First-principles data

MgZn3Te4 (space group P-43m) by DFT-r2SCAN → V/N 29.9 A^3/atom
delafossite AgAlO2 (space group R-3m), +1.5% uniaxial strain along [11-20], other dimensions held by DFT-PBEsol → computed E_gap 1.50 eV; vs experiment: unstrained AgAlO2 (R-3m): optical gap 3.6 eV (powder, diffuse reflectance)